PET-OMat-S (machine-learned potential) gives BaTaInSi$_2$ [Cmmm] a volume per atom of 23.5 A^3/atom. HSE06@PBE gives Pb$_2$ZrSnO$_6$ [Cm] (+2.4% biaxial strain parallel to (001), zero out-of-plane strain) a computed E$_g$^dir of 3.593 eV. DFT-PBEsol gives La4Mn3RuSi4 [Pmm2] a magnetization M of 0.45 μB/atom. MEAM (force field) gives Co$_3$Cu$_2$ [C2/m] (+1.6% biaxial strain parallel to (100), zero out-of-plane strain) a strain energy of 5.122 meV per atom and a ⟨σ$_∥$⟩ (tension positive) of 3.985 GPa. PBE+D3(BJ) gives Nb2W2S7Se [Pm] (-1.2% uniaxial strain along [100]) an a-axis length of 5.558 angstrom, a unit-cell parameter b of 3.250 angstrom, a c-axis lattice parameter of 12.06 angstrom, a volumetric mass density of 6.532 g cm⁻³, an average nearest-neighbor distance of 2.427 angstrom and a distance from selenium to the closest atom in its first coordination shell of 2.538 angstrom. DFT (LDA) predicts that cubic perovskite cesium trifluorostannate has a volume per atom of 20.0 A^3/atom. Experiment gives CsSnF3 (P21/c) a volume of 22.72 Å³/atom (296 K, diffraction). hybrid DFT (HSE06) predicts that HfTi$_2$VO$_8$ [P2] (biaxial ε$_∥$ = -0.8%, (010) plane) has a maximum local spin moment of 0.765 μB. rSCAN predicts that zirconium(IV) carbide (ZrC) [P6$_3$/mmc] (initial structure: NiAs type) has a volume per atom of 13.7 A^3/atom. As measured, ZrC (Fm-3m) has a volume of 12.98 Å³/atom (298 K, diffraction). PBE+D3(BJ) gives W$_2$MoReS$_8$ [P$\bar{6}$m2] a ΔH$_f$ of -0.83 eV atom⁻¹. DFT-PBEsol gives AuCuSn$_2$ [P$\bar{3}$m1] (biaxial ε$_∥$ = +1.5%, (10$\bar{1}$0) plane) a volume per atom of 20.5 A^3/atom. WC gives AgCu$_2$Al [F$\bar{4}$3m] (under 1.5 GPa) a N(E) within ~0.2 eV of E$_F$ of 0.259 states/eV per atom and an average Fermi velocity of 12.66 10⁵ m/s. GW (G0W0 from PBE) gives Hf$_3$ZrO$_8$ [P$\bar{4}$m2] a computed E$_g$^dir of 6.013 eV.